A film, in (100) orientation, of IrNi4 (film thickness ~8 Å, {310}-oriented with respect to the parent cubic axes) was studied in DFT (r2SCAN), where its DOS near EF (about ±0.2 eV) equals 1.052 states/eV per atom, its DOS spin polarization near EF equals -60.56 % and its highest spin magnetic moment among all atomic sites equals 0.971 Bohr magnetons.
NaNiO2 (#14) was studied in DFT-PBEsol, where its DOS near EF (about ±0.2 eV) equals 0.199 states/eV per atom, its DOS spin polarization near EF equals 94.71 % and its highest spin magnetic moment among all atomic sites equals 0.721 Bohr magnetons. Experiment gives NaNiO2 (monoclinic Jahn-Teller distorted layered structure, C2/m) an ordered moment of 1 μB (powder, for Ni, neutron diffraction).
Bi2SbTe (#166) was studied in HISS, where its DOS near EF (about ±0.2 eV) equals 0.568 states/eV per atom and its average vF equals 11.12 10⁵ m/s.
Al5Co2Cu2Ir (#12) was studied in hybrid DFT (HSE06), where its DOS near EF (about ±0.2 eV) equals 0.333 states/eV per atom.
Within DFT-PBEsol, the CoFeTiV(1 1 0) surface (#216) (6.1 Å thick film) is found to have a DOS near EF (about ±0.2 eV) of 0.856 states/eV per atom, a DOS spin polarization near EF of 8.25 % and a highest spin magnetic moment among all atomic sites of 0.553 Bohr magnetons.
tistarite (O3Ti2) was studied in DFT-PBEsol, where its DOS near EF (about ±0.2 eV) equals 0.555 states/eV per atom.
the InZnZr4(0 1 0) surface (#12) (7.8 Å thick film) was studied in vdW-DF-C09, where its DOS near EF (about ±0.2 eV) equals 0.947 states/eV per atom.
InNi3 (#194) was studied in BEEF-vdW, where its DOS near EF (about ±0.2 eV) equals 1.081 states/eV per atom, its DOS spin polarization near EF equals -42.87 % and its highest spin magnetic moment among all atomic sites equals 0.172 Bohr magnetons.
Within hybrid DFT (HSE06), Ag2GaGeSr (#107) is found to have a DOS near EF (about ±0.2 eV) of 0.322 states/eV per atom.
the MnRh2Zr(1 1 0) surface (#225) (4.4 Å thick film) was studied in DFT-PBEsol, where its DOS near EF (about ±0.2 eV) equals 0.720 states/eV per atom, its DOS spin polarization near EF equals -1.17 % and its highest spin magnetic moment among all atomic sites equals 3.845 Bohr magnetons.
Within HISS, the (100) surface of MgLaZnIn2 (I-4m2) (6.7 Å film) is found to have a DOS near EF (about ±0.2 eV) of 0.483 states/eV per atom.
Within DFT-PBEsol, the Hf4RhZr(1 1 0) surface (#123) (9.1 Å thick film) is found to have a DOS near EF (about ±0.2 eV) of 1.146 states/eV per atom.
A film, in (10-10) orientation, of ScZn6Zr2 (~13 Å thick ({11-20} of the parent hexagonal lattice)) was studied in BEEF-vdW, where its DOS near EF (about ±0.2 eV) equals 0.995 states/eV per atom.
Within HLE17, the (110) surface of Ga8Sn (I4/mmm) (12.3 Å film) (remark: doubtful) is found to have a DOS near EF (about ±0.2 eV) of 0.373 states/eV per atom.
Within r2SCAN+rVV10, the O2W(1 1 0) surface (#225) (8.6 Å thick film) is found to have a DOS near EF (about ±0.2 eV) of 0.913 states/eV per atom.
Within DFT-PBEsol, a film, in (100) orientation, of CuHfSc (with a thickness of about 8 Å) is found to have a DOS near EF (about ±0.2 eV) of 1.359 states/eV per atom.
Within DFT (r2SCAN), a (110) film of IrPtGe4 (about 8 Å thick) (remark: doubtful) is found to have a DOS near EF (about ±0.2 eV) of 0.419 states/eV per atom.
Within DFT-PBEsol, the O6ScSr2Zr(0 1 0) surface (#14) (11.6 Å thick film) is found to have a DOS near EF (about ±0.2 eV) of 1.028 states/eV per atom.
Within DFT-PBEsol, the GaLa2Pt(1 0 0) surface (#11) (11.4 Å thick film) is found to have a DOS near EF (about ±0.2 eV) of 1.061 states/eV per atom.
Within DFT-PBEsol, the Ag7Au4Sb(1 1 0) surface (#12) (11.2 Å thick film) is found to have a DOS near EF (about ±0.2 eV) of 0.275 states/eV per atom.
the AlLuPd(10-10) surface (#189) (6.2 Å thick film) was studied in hybrid DFT (HSE06) (remark: doubtful), where its DOS near EF (about ±0.2 eV) equals 0.726 states/eV per atom.
AlCu2Sc4Zn (#166) was studied in r2SCAN+rVV10, where its DOS near EF (about ±0.2 eV) equals 0.695 states/eV per atom.
the ordered Ba0.5Sr0.5PtGa(11-20) surface (#164) (8.7 Å thick film) was studied in DFT-PBEsol, where its DOS near EF (about ±0.2 eV) equals 0.593 states/eV per atom.
the U2W(1 0 0) surface (#139) (6.8 Å thick film) was studied in DFT-PBEsol, where its DOS near EF (about ±0.2 eV) equals 2.326 states/eV per atom.
Within DFT (r2SCAN), the CuSrZn3(1 0 0) surface (#63) (6.0 Å thick film) is found to have a DOS near EF (about ±0.2 eV) of 0.467 states/eV per atom.
Within SOGGA, the (111) surface of Pt3O4 (Pm-3n) (6.4 Å film) is found to have a DOS near EF (about ±0.2 eV) of 0.845 states/eV per atom.
Within DFT (r2SCAN), the Co3Si4Zr2(1 1 0) surface (#64) (9.6 Å thick film) is found to have a DOS near EF (about ±0.2 eV) of 0.651 states/eV per atom.
the ordered Hf1.5Zr0.5BiP(11-20) surface (#156) (9.5 Å thick film) was studied in DFT (r2SCAN), where its DOS near EF (about ±0.2 eV) equals 0.410 states/eV per atom.
Within DFT (r2SCAN), a film, in (001) orientation, of ordered ScTa0.5Nb0.5Ge (approx. thickness 15 Å, Hf instead of the outermost Sc) is found to have a DOS near EF (about ±0.2 eV) of 0.962 states/eV per atom.
A film, in (010) orientation, of BiIn (film thickness ~8 Å, plane indexed on the ordered lattice, Ga replacing the outermost In atoms) was studied in DFT (r2SCAN) (remark: doubtful), where its DOS near EF (about ±0.2 eV) equals 0.579 states/eV per atom.
the CuPSe(0 0 1) surface (#62) (5.4 Å thick film) was studied in HISS (remark: doubtful), where its DOS near EF (about ±0.2 eV) equals 0.280 states/eV per atom.
Within HSE12, the Au5MgSr(1 0 0) surface (#119) (7.1 Å thick film) is found to have a DOS near EF (about ±0.2 eV) of 0.252 states/eV per atom.